First-principles data

1. TiPt3 (space group I4/mmm), (100) surface, 5.8 Å film: HISS electron work function 4.73 eV; vs experimental value: TiPt3 (Pm-3m): work function 5.02 eV (single crystal, (111) face, ultraviolet photoelectron spectroscopy)
2. Pt$_2$Cu (0 0 1) (space group No. 139), 5.6-Å-thick slab: HSE12 calculated E$_g$ 0.00 eV
3. Ca$_3$Mg$_4$ (0 0 1) (space group No. 139), 14.7-Å-thick slab: r2SCAN surface formation energy 0.52 J/m2
4. V$_3$W (1 1 0) (space group No. 225), 8.5-Å-thick slab: HSE06 mean density of states in a window of roughly ±0.2 eV centred on E$_F$ 0.840 states/eV per atom
5. Al$_3$NP$_2$ (space group No. 115), neutral phosphorus-on-aluminum antisite defect (PAl) (site 2 of 3), 48-atom cell, μ$_i$ = μ$_i$(pure element): MS0 (remark: doubtful: it includes the strain energy of another functional's geometry) formation enthalpy 3.18 eV
6. K$_2$MoO$_2$S$_2$ (potassium dioxodithiomolybdate) (space group No. 15), neutral molybdenum interstitial (Mo$_{i}$), supercell size: 28 atoms: r2SCAN cell spin magnetic moment 2 μB, largest on-site spin moment 1.676 μB
7. Rb$_3$Bi, film, in (110) orientation,, ~10 Å thick, outermost Rb replaced by Na: PBEsol mean density of states in a window of roughly ±0.2 eV centred on E$_F$ 0.569 states/eV per atom
8. SrMg$_6$AlIn (space group No. 99): PBEsol B$_0$ 39 GPa
9. ScPt$_2$Zn (1 1 0) (space group No. 123), 7.0-Å-thick slab: HSE06 mean density of states in a window of roughly ±0.2 eV centred on E$_F$ 0.268 states/eV per atom
10. Cs$_2$Al$_2$P$_2$S (0 1 0) (space group No. 12), 5.9-Å-thick slab: LDA (remark: doubtful: it includes the strain energy of another functional's geometry) surface formation energy 0.60 J/m2
11. CoNiAl$_2$ (space group No. 123): MACE-MPA-0 (machine-learned potential) volume per atom 11.8 Å³ per atom
12. HfZr$_2$N (space group No. 166), oxygen substitutional on nitrogen (ON), sublattice concentration 1/7: N12 mean density of states in a window of roughly ±0.4 eV centred on E$_F$ 0.931 states/eV per atom